We ran r²SCAN on VPd3 (P63/mmc) and found that its shear modulus is 61 GPa and its Young's modulus is 166 GPa. As measured, VPd3 (I4/mmm) has a shear modulus of 75.5 GPa (ultrasonic sound velocities at 10 MHz).